Calculated properties

KYSiS₄ (P2₁) | r²SCAN | silicon electric field gradient (Vzz): -1.08 ×10²¹ V/m² | Si-site field-gradient asymmetry parameter: 0.58
Hf₄ZnC₂N (R-3m) | r²SCAN | zinc electric field gradient (Vzz): -8.48 ×10²¹ V/m² | Zn-site field-gradient asymmetry parameter: 0.00 | magnitude of the Zn quadrupole coupling constant: 25.0 MHz | highest-frequency Zn NQR line: 7.51 MHz | carbon electric field gradient (Vzz): 0.15 ×10²¹ V/m² | C-site field-gradient asymmetry parameter: 0.00
2H-MoS₂ | r2SCAN+rVV10 | molybdenum electric field gradient (Vzz): -7.82 ×10²¹ V/m² | Mo-site field-gradient asymmetry parameter: 0.00 | magnitude of the Mo quadrupole coupling constant: 4.16 MHz | highest-frequency Mo NQR line: 1.25 MHz | sulfur electric field gradient (Vzz): -5.50 ×10²¹ V/m² | S-site field-gradient asymmetry parameter: 0.00; vs experiment: field gradient asymmetry = 0.01 (for Mo, by magic-angle-spinning NMR, on a powder), quadrupole coupling = 3.61 MHz (for Mo, for ⁹⁵Mo, by magic-angle-spinning NMR, on a powder)
Li₄LaCu₃F₁₂ (Im-3) | r2SCAN+U | lithium electric field gradient (Vzz): 0.06 ×10²¹ V/m² | Li-site field-gradient asymmetry parameter: 0.00 | magnitude of the Li quadrupole coupling constant: 0.058 MHz | highest-frequency Li NQR line: 0.029 MHz | lanthanum electric field gradient (Vzz): 0.00 ×10²¹ V/m² | copper electric field gradient (Vzz): -7.57 ×10²¹ V/m²